First-principles data

dicalcium cuprate (space group Immm, no. 71), external pressure of 10 GPa by DFT (r2SCAN) → lattice constant a 3.129 Å, lattice constant b 3.716 Å, lattice constant c 11.90 Å, density 4.600 g/cm³, mean distance to the nearest neighbour 2.010 Å, shortest distance from Ca to its first shell of neighbours 2.257 Å [measured: Ca2CuO3 (Immm): a = 3.259, b = 3.779, c = 12.239 Å (diffraction, on the paper's own axes); Ca2CuO3 (Immm) at ambient pressure: density = 4.21 g/cm³ (single crystal, X-ray density)]